Simulation summary

Calculations on the strontium calcium titanium oxide SrCaTi2O6 [P4/mmm, No. 123] (at the lattice parameters of BaCaTi2O6) with PBE yield a mean electron mass of 0.59 electron masses.
Calculations on brucite-type H2CoO2 with rev-vdW-DF2 yield a density of states within about 0.2 eV of the Fermi level of 0.918 states/eV per atom, a spin polarisation near the Fermi level of -99.84 % and a largest spin moment on one atom of 2.612 μB.
With LDA, we obtain for In2Al2P3Sb [Pm, No. 6] a shear modulus (Hill average) of 33.76 GPa, a Young's modulus (Hill average) of 86.81 GPa, a Poisson's ratio (Hill average) of 0.286, a Vickers hardness (empirical estimate) of 5.098 GPa, a longitudinal speed of sound in a polycrystal of 5.144 km/s and a transverse speed of sound in a polycrystal of 2.818 km/s.
Calculations on WGeSi [Cmcm, No. 63] (under biaxial strain of +2% in the (010) plane) with r²SCAN yield an energy relative to the unstrained cell of 16.07 meV/atom and a mean in-plane stress, positive in tension of 8.890 GPa.
Calculations on WC-type NbN [P-6m2] with PET-MAD-S 1.6 (machine-learned potential) yield a volume of 11 Å³ per atom. As measured, it has a volume of 10.44 Å³/atom (diffraction).
With PBE, we obtain for the titanium niobium tantalum carbide Ti2NbTa2C5 [R3m, No. 160] a lattice constant a of 3.134 Å, a lattice constant c of 38.27 Å, a density of 9.347 g/cm³, a mean distance to the nearest neighbour of 2.207 Å, a shortest distance from Ti to its first shell of neighbours of 2.182 Å and a longest distance from Ti to its first shell of neighbours of 2.210 Å.
Calculations on FeCo3 [P4/mmm] (+1% biaxial strain in the (001) plane) with PBEsol yield a net moment of 1.8 μB per atom.
Calculations on the magnesium zinc oxide Mg2ZnO3 [P-3m1, No. 164] (under biaxial strain of -0.5% in the (11-20) plane) with HSE06@PBE yield a theoretical smallest direct gap of 5.140 eV.
With MACE-MPA-0 (machine-learned potential), we obtain for TiSi6C7 [R3m, No. 160] (under biaxial strain of +1.5% in the (0001) plane, other dimensions fixed) an energy relative to the unstrained cell of 7.977 meV/atom and a mean in-plane stress, positive in tension of 7.554 GPa.
With PBEsol, we obtain for tungsten a volume of 16 Å³ per atom. Experiment gives it a volume of 15.85 Å³/atom (298 K, diffraction).
Calculations on the lanthanum yttrium nitride LaYN2 [P4/mmm, No. 123] with revTPSS yield an energy of formation of -1.5 eV per atom.
With rSCAN, we obtain for tetragonal yttrium dicarbide [I4/mmm, No. 139] a density of states within about 0.2 eV of the Fermi level of 0.248 states/eV per atom and a mean Fermi velocity of 9.614 10⁵ m/s.
With r²SCAN, we obtain for K2CoP2O7 [P-421m, No. 113] a largest spin moment on one atom of 2.690 μB.
With LAK, we obtain for the scandium indium oxide ScInO3 [R3c, No. 161] (remark: doubtful: it includes the strain energy of another functional's geometry) an energy of formation of -2.9 eV per atom.
Calculations on the magnesium zinc oxide Mg3Zn4O7 [R3m, No. 160] (R3m site ordering, fraction of unlike pairs = 29%) with MACE-MPA-0 (machine-learned potential) yield a bulk modulus of 124 GPa.
Calculations on V2OTeI2 [P4mm] (at 4 GPa) with rev-vdW-DF2 yield a volume of 21 Å³ per atom.
Calculations on Ge3SiO8 [P2/m] with r²SCAN yield a volume of 9 Å³ per atom.
Calculations on germanium carbide [P63/mmc, No. 194] with optB86b-vdW yield a hole mass (harmonic mean over directions) of 0.519 m_e.
With PBEsol, we obtain for Ge9Si5 [R3m, No. 160] (under biaxial strain of -0.8% in the (0001) plane) a lattice constant a of 3.913 Å, a lattice constant c of 67.77 Å, a density of 4.403 g/cm³, a mean distance to the nearest neighbour of 2.394 Å, a shortest distance from Si to its first shell of neighbours of 2.342 Å and a longest distance from Si to its first shell of neighbours of 2.401 Å.
Calculations on potassium hexafluorotantalate [P42/mcm, No. 132] (at the lattice parameters of KBiF6) with PBEsol yield a theoretical band gap of 6.4 eV.
Calculations on WMo3N4 [P-3m1] (+1.5% biaxial strain in the (0001) plane) with PBE yield a density of states within about 0.2 eV of the Fermi level of 0.394 states/eV per atom, an energy relative to the unstrained cell of 8.908 meV/atom and a mean in-plane stress, positive in tension of 9.790 GPa.
With PBEsol, we obtain for the lanthanum yttrium oxide La3YO6 [Cm, No. 8] (under biaxial strain of +1% in the (001) plane) a mean electron mass of 1.21 electron masses.
With PBEsol, we obtain for SnSiO4 [Pnc2] a bulk modulus of 218 GPa.
With PBE, we obtain for antifluorite potassium hexachloroplatinate(IV) a volume of 28 Å³ per atom. When it is measured, the volume is 24.95 Å³/atom (8 K, diffraction).